According to HSE06, layered perovskite Ti2Ca3O7 has a computed smallest direct gap of 4.11 eV. In the lab, it shows a band gap of 3.94 eV (single crystal, 300 K, optical absorption). According to HSE06, TlYSe2 (R-3m) has a computed smallest direct gap of 2.60 eV.